Simulation summary

[r2SCAN] Ag5In2Sn2 (P-1), (001) surface, 11.2 Å slab: density of states within about 0.2 eV of the Fermi level = 0.304 states/eV per atom
[PBEsol] VCr4Al (F-43m): density of states within about 0.4 eV of the Fermi level = 0.610 states/eV per atom
[SCAN+rVV10] DyCd2 (P6/mmm): magnetic moment = 1.57 μB/atom
[SCAN+rVV10] Pt9Zn2Sn (P4/mmm), neutral C interstitial, 24-atom simulation cell: density of states within about 0.4 eV of the Fermi level = 0.461 states/eV per atom
[PBEsol] La5Cu2Bi (I4/mcm), Ba dopant on a La site (12-fold site), 1/20 substitution (remark: doubtful: the cells may differ in a second way, such as a distortion that only some of them made, so their differences needn't come from the stated change): density of states within about 0.4 eV of the Fermi level = 1.184 states/eV per atom
[PBEsol] LiLuC2O6 (R-3), Hg dopant on a Li site, 1/4 substitution: net spin moment of the cell = 1 μB, largest spin moment on one atom = 0.300 μB
[r2SCAN] MgCu2SiS4 (Pmn21), In substituting for Si, 1 in 4: lattice constant a = 7.572 Å, lattice constant b = 6.498 Å, lattice constant c = 6.234 Å, mean distance from the doped site to its 4 nearest neighbours = 2.442 Å, change in volume per atom = 2.873 %
[r2SCAN+D3(BJ)] Bi2SbSe3 (P-3m1), Sn dopant on a Bi site (site 2 of 2), 1/12 substitution: substitution energy = 0.06 eV
[HISS] Y3Rh2Au3 (P-62m): density of states within about 0.2 eV of the Fermi level = 0.355 states/eV per atom
[HSE06] Au3Cu (Pmmn), Ni dopant on an Au site (site 2 of 2), 1/24 substitution (remark: doubtful: it includes the strain energy of another functional's geometry): substitution energy = 0.52 eV
[PBEsol] Ti3Sn2N5 (C2/m), (100) surface, 15.0 Å film: work function = 3.85 eV
[PBEsol] RhAg8 (I4/mmm): density of states within about 0.4 eV of the Fermi level = 0.472 states/eV per atom
[BEEF-vdW] Ir4Al, (100) film, about 9 Å thick ({310} on the underlying cubic axes), with Cu for the outermost Ir: calculated band gap = 0.00 eV
[rVV10] MnTeMoO6 (P21212), sheet, 2 layers (remark: not the ground state): electron affinity = 5.19 eV
[HSE06] Nb2Cu, (101) film, ~8 Å thick: density of states within about 0.2 eV of the Fermi level = 0.897 states/eV per atom
[HSE06] W2Cr2CN3 (P-6m2), B dopant on a C site, 1/4 substitution: density of states within about 0.4 eV of the Fermi level = 0.392 states/eV per atom
[PBEsol] WTi3C4 (I4/mmm), (100) surface, 4.3 Å slab: surface energy = 1.94 J/m2
[HSE06] TiGeO4 (I-4m2), (100) surface, 5.6 Å slab: calculated smallest direct gap = 4.171 eV
[MS1] Y3PtZn3Si2 (P-62m) (remark: doubtful: it includes the strain energy of another functional's geometry): formation energy = -0.77 eV/atom
[PBEsol] CaZrO3 (R-3), (0001) surface, 10.1 Å slab: surface energy = 0.91 J/m2
[HSE06@PBE] CdCl2 (R-3m), sheet, 2 monolayers: ionization potential = 8.91 eV
[PBEsol+SOC] Li2OsCl6 (R-3), Ta substituting for Os, 1 in 4: density of states within about 0.4 eV of the Fermi level = 0.340 states/eV per atom, net spin moment of the cell = 3.492 μB, largest spin moment on one atom = 0.851 μB, largest orbital moment on one atom, in size = 0.362 μB
[N12-SX] CdS (P4_2/mnm), (110) surface, 17.5 Å slab: ionization potential = 4.84 eV [measured: CdS (phase not stated): ionisation energy 6.7 eV (single crystal, (110) face, 1x1 surface)]
[r2SCAN] Ti3Ru (Immm), (010) surface, 13.3 Å film: work function = 4.50 eV
[PET-OMat-S (machine-learned potential)] Fe (Fm-3m): volume = 10.3 Å³/atom [measured: Fe (Im-3m): volume 11.64 Å³/atom (10 K, diffraction)]
[r2SCAN+SOC] perovskite SrIrO3 (Pnma), (100) surface, 5.6 Å film: density of states within about 0.2 eV of the Fermi level = 0.492 states/eV per atom
[PBEsol] Pt2B (P6_3/mmc), S dopant on a B site, 1/8 substitution: density of states within about 0.4 eV of the Fermi level = 0.448 states/eV per atom
[SOGGA] Mg2Cd2Se3Te (Cm): calculated widest gap near the Fermi level = 0.985 eV, calculated gap between filled and empty levels = 0.985 eV
[PBEsol] Ag4Zn5, (100) film, about 8 Å thick ({110} on the underlying cubic axes), with Au for the outermost Ag: density of states within about 0.2 eV of the Fermi level = 0.358 states/eV per atom
[PBEsol] VAlO3 (P2_1/m), (100) surface, 9.8 Å slab (remark: not the ground state): work function = 4.60 eV
[PBEsol+SOC] Ti2AlC MAX phase (P6_3/mmc): density of states within about 0.4 eV of the Fermi level = 0.408 states/eV per atom
[HSE06] BaZn2InSn (P4/nmm), (100) surface, 9.3 Å slab (remark: doubtful): density of states within about 0.2 eV of the Fermi level = 0.324 states/eV per atom